First-principles data

| compound | symmetry | case | functional | remark | result | measured |
|---|---|---|---|---|---|---|
| TaSiC2 | P3m1 | neutral C_{i} center, relative to the pure elements, supercell of 36 atoms | MACE-MPA-0 (machine-learned potential) | - | formation energy 1.71 eV | - |
| MgO | - | (110) film, about 14 Å thick, with Ni for the outermost Mg | LDA | - | net magnetic moment 0.22 μB/atom | - |
| LiMg2Ag | Fm-3m | (110) surface, 4.7 Å film | r2SCAN+rVV10 | doubtful: it includes the strain energy of another functional's geometry | surface energy 0.91 J/m2 | - |
| Li2AuGa | F-43m | Si substituting for Ga, 1 in 8 | vdW-DF-cx | - | density of states within about 0.4 eV of the Fermi level 0.296 states/eV per atom | - |
| MoSSe | P-3m1 | - | PBE+D3(BJ) | - | calculated band gap 0.57 eV | MoSSe (Janus 1H monolayer, P3m1): optical gap = 1.75 eV (monolayer, 77 K, photoluminescence) |
| InGaSb2 | P3m1 | (11-20) surface, 6.7 Å film | PBEsol | - | calculated smallest direct gap 0.904 eV | bulk Ga0.5In0.5Sb (alloy, F-43m): band gap = 0.34 eV |
| HfNbCN | R3m | S substituting for N, 1 in 7 | PBEsol | - | density of states within about 0.4 eV of the Fermi level 0.327 states/eV per atom | - |
| ZnHgTe2 | P-4m2 | - | r²SCAN | - | volume 31.8 Å³/atom | - |